r²SCAN+SOC run on D019 Co₃Pt (0001) (space group P6₃/mmc, No. 194), 4.1 Å slab finished: computed VBM–CBM gap = 0.00 eV
evGW0@PBEsol run on ordered OsSi₀.₂₅Ge₀.₇₅ (space group R3, No. 146) finished: computed VBM–CBM gap = 0.72 eV
HSE12s run on YBiO3 (space group R3c) finished: computed VBM–CBM gap = 4.36 eV [lab value: YBiO3 (defective fluorite-type cubic, Fm-3m): smallest direct gap = 3.6 eV (film, spectroscopic ellipsometry and optical transmission)]
DFT (PBEsol) run on Cs₂KCrBr₆ (cesium potassium chromium bromide) (space group Fm-3m, No. 225), (110) slab, 7.9 Å slab finished: computed VBM–CBM gap = 1.40 eV
rev-vdW-DF2 run on Ag2In (space group Pnma), (001) surface, 13.2 Å film finished: computed VBM–CBM gap = 0.00 eV
vdW-DF2 run on LaIrGe₂Si (100) (space group I4mm, No. 107), 8.8 Å slab finished: computed VBM–CBM gap = 0.00 eV
HSE06 hybrid DFT run on LaPt₂B₂C (100) (space group I4/mmm, No. 139), 9.6 Å slab finished: computed VBM–CBM gap = 0.00 eV [lab value: bulk LaPt2B2C (LuNi2B2C type, I4/mmm): band gap = 0 eV (a metal, no gap)]
r2SCAN meta-GGA run on Rh₂AgZn₃ intermetallic (space group Cmmm, No. 65), (010) slab, 6.3 Å slab finished: computed VBM–CBM gap = 0.00 eV
HISS+SOC run on Cs₅HBr₄ (110) (space group I4/mmm, No. 139), 10.7 Å slab finished: computed VBM–CBM gap = 3.72 eV
HISS run on ZrTiGe (zirconium titanium germanide) (space group I4/mmm, No. 139), (001) slab, 7.4 Å slab finished: computed VBM–CBM gap = 0.00 eV
HSEsol run on Hf₂Sn₃S₉Se (space group Cm, No. 8), two-dimensional crystal, 2 monolayers finished: computed VBM–CBM gap = 1.68 eV
HSE12s run on Ga₄Al₂AsSb₅ (space group C2, No. 5) finished: computed VBM–CBM gap = 1.20 eV